Simulation summary

Rb2ThMo3O12 (space group C2/c) | r2SCANh | computed band gap: 4.9 eV
orthorhombic TlIBr (space group Pnna) | HSE06 | computed band gap: 1.9 eV
Y8As4S3 (space group C2/m) | r2SCAN | computed band gap: 0.0 eV
tetragonal AgReF6 (space group P4_2/mcm) | HSE06 | computed band gap: 1.9 eV
MgNbBr6 (space group P-31c) | HSE06 | computed band gap: 1.4 eV
tetragonal NaTaO3 | DD-RSH-CAM with spin-orbit coupling | computed band gap: 4.8 eV [experiment: NaTaO3 (perovskite): band gap = 4.0 eV (undoped photocatalyst)]
monoclinic Sn2TeS (space group Pm) | r2SCAN+rVV10 | computed band gap: 0.2 eV
jeppeite (K2Ti6O13) (space group C2/m) | r2SCAN | computed band gap: 3.3 eV [experiment: band gap = 3.5 eV (powder)]
Sc2Si2O7 (space group P21/c) | HSE06 | computed band gap: 6.7 eV
Rb2Sn2O3 (space group R-3m) | HSE06 | computed band gap: 1.8 eV
orthorhombic ZrSnS3 (space group Pnma) | HSE06+D3 | computed band gap: 1.3 eV [experiment: band gap = 1.16 eV (powder, optical measurement)]
tetragonal AgCd2AlO4 (space group I-42m) | B3LYP | computed band gap: 1.7 eV